{"compound": "trigonal MgMoF6", "space_group": "#163", "system": "+1.6% (0001) biaxial strain, out-of-plane dimension fixed", "method": "HSE06 hybrid DFT", "highest spin magnetic moment among all atomic sites [μ_B]": 1.296, "energy relative to the unstrained structure [meV atom⁻¹]": 1.221, "average in-plane normal stress (+ tensile, − compressive) [GPa]": 0.889}
{"compound": "rhombohedral ScHf2Fe9", "space_group": "#166", "method": "PET-OMat-S (machine-learned potential)", "lowest zone-center optical phonon frequency (negative if imaginary) [cm⁻¹]": 95.24}
{"compound": "YVNO", "space_group": "P4/mmm", "method": "PET-OMat-S (machine-learned potential)", "Debye characteristic temperature from elastic data [K]": 588.8}
{"compound": "tetragonal HfTiN", "space_group": "#129", "system": "constrained to the HfCrN lattice", "method": "HSE06 hybrid DFT", "calculated band gap [eV]": 0.0}
{"compound": "monoclinic C4H10N2S4", "space_group": "#14", "method": "DFT-LDA", "calculated minimum vertical band gap [eV]": 0.653}
{"compound": "tetragonal ZrMnPd6", "space_group": "#123", "system": "constrained to the TaMnPd6 lattice", "method": "DFT (PBEsol)", "calculated band gap [eV]": 0.0}
{"compound": "tetragonal Sr4PbS5", "space_group": "#139", "method": "SevenNet-l3i5 (machine-learned potential)", "elastic stiffness c44 [GPa]": 19.60, "Poisson's ratio (Hill)": 0.273, "polycrystalline longitudinal sound velocity [km s⁻¹]": 4.441, "transverse sound velocity v_t of the polycrystalline aggregate [km s⁻¹]": 2.481, "Debye characteristic temperature from elastic data [K]": 271.6}
{"compound": "orthorhombic PdSn3", "space_group": "#64", "method": "r2SCAN meta-GGA", "longest Pd–X distance (X = first-shell neighbor) [Å]": 2.954}
{"compound": "triclinic C10H2F4O2Se", "space_group": "#2", "method": "GAM", "calculated band gap [eV]": 2.7}
{"compound": "GaAl2As3", "space_group": "P3m1", "method": "PET-OMat-S (machine-learned potential)", "modulus of rigidity (Hill average) [GPa]": 39.59, "Hill-averaged Young's modulus [GPa]": 98.52, "elastic stiffness c11 [GPa]": 122.0, "elastic stiffness c12 [GPa]": 43.09, "elastic stiffness c13 [GPa]": 27.48, "elastic stiffness c33 [GPa]": 137.6}
{"compound": "Pb3Sn3S4Se2", "space_group": "P3m1", "method": "DFT (PBEsol)", "formation energy [eV atom⁻¹]": -0.5}
{"compound": "tetragonal Zr4V5", "space_group": "#139", "method": "r2SCAN meta-GGA", "volumetric mass density [g/cm3]": 6.294, "average nearest-neighbour interatomic distance [Å]": 2.749, "lattice parameter a [Å]": 9.913, "c [Å]": 3.327, "average distance from the Zr site to its 14 nearest neighbors [Å]": 3.093}
{"compound": "SrCdS2O8", "space_group": "R-3", "method": "DFT (PBEsol)", "remark": "doubtful", "hole effective mass (harmonic mean over directions) [m_e]": 3.050}
{"compound": "Rb2AsGeH", "space_group": "P21/m", "method": "rev-vdW-DF2", "average volume per atom [Å3/atom]": 28}
{"compound": "rhombohedral AlN", "space_group": "#160", "method": "r2SCAN meta-GGA", "calculated minimum vertical band gap [eV]": 4.910, "experiment": "AlN (F-43m): smallest direct gap 5.93 eV (film, spectroscopic ellipsometry)"}
{"compound": "WCrNi6", "space_group": "Pmm2", "method": "PBEsol+DMFT", "maximum long-time d-shell magnetic moment in the paramagnetic phase [μ_B]": 1.786, "largest instantaneous d-electron local moment [μ_B]": 2.679, "quasiparticle mass enhancement": 2.135}
{"compound": "monoclinic La2V2B3", "space_group": "#12", "method": "PET-OMat-S (machine-learned potential)", "lowest zone-center optical phonon frequency (negative if imaginary) [cm⁻¹]": 92.08}
{"compound": "tetragonal W5Cr4", "space_group": "#139", "method": "r2SCAN meta-GGA", "average volume per atom [Å3/atom]": 14}
{"compound": "tetragonal Rb2CdPbTe4", "space_group": "#121", "method": "PET-OMAD-S (machine-learned potential)", "compression modulus [GPa]": 18}
{"compound": "orthorhombic Mn2IrCo2PdGa2", "space_group": "#47", "method": "r2SCAN meta-GGA", "calculated band gap [eV]": 0.0}
{"compound": "tetragonal CePtPO", "space_group": "#129", "method": "DFT (PBEsol)", "average volume per atom [Å3/atom]": 16}
{"compound": "trigonal ordered In0.25Al0.75P0.75As0.25", "space_group": "#156", "method": "DFT (PBEsol)", "average volume per atom [Å3/atom]": 22}
{"compound": "hexagonal Gd2O3", "system": "(11-20) plane strained biaxially by +1.6%", "method": "r2SCAN meta-GGA", "calculated band gap [eV]": 4.1, "experiment": "unstrained Gd2O3 (Ia-3): band gap 5.3 eV (approximate)"}
{"compound": "monoclinic Sc4SnAsTe2", "space_group": "#10", "method": "r2SCAN+rVV10", "formation energy [eV atom⁻¹]": -1.3}
{"compound": "Tl2ZnF4", "space_group": "I4/mmm", "method": "evGW0@r2SCAN", "calculated band gap [eV]": 6.2}
{"compound": "trigonal ordered ReS0.5Se1.5", "space_group": "#156", "method": "rev-vdW-DF2", "remark": "doubtful: it relaxed to a cell whose proportions differ from the given one's by over 8%", "average DOS within approximately ±0.2 eV of the Fermi level [states/eV per atom]": 0.856, "modulus of rigidity (Hill average) [GPa]": 24.80, "Hill-averaged Young's modulus [GPa]": 62.70, "elastic stiffness c11 [GPa]": 97.31, "elastic stiffness c12 [GPa]": 3.07, "elastic stiffness c13 [GPa]": 34.50}
{"compound": "cubic Pb2ScBiO6", "space_group": "#225", "method": "DFT (PBEsol)", "remark": "without LO-TO splitting", "top zone-centre optical mode [cm⁻¹]": 753}
{"compound": "tetragonal AlVTa2O8", "space_group": "#82", "method": "DFT (PBEsol)", "remark": "doubtful", "hole effective mass (harmonic mean over directions) [m_e]": 2.264}
{"compound": "Cd4MnS4Se", "space_group": "I-4", "system": "spins ferromagnetic", "method": "r2SCAN meta-GGA", "magnetization M [Bohr magnetons per atom]": 0.5}
{"compound": "tetragonal Ba2RuMgN", "space_group": "#123", "method": "HSE06 hybrid DFT", "calculated band gap [eV]": 0.0}
{"compound": "orthorhombic KUCuS3", "space_group": "#63", "system": "+0.5% axial strain in the [001] direction", "method": "HSE06 hybrid DFT", "remark": "doubtful", "calculated band gap [eV]": 2.2}
{"compound": "tetragonal Ta4Ru2NiAl9", "space_group": "#99", "method": "DFT (PBEsol)", "average volume per atom [Å3/atom]": 15}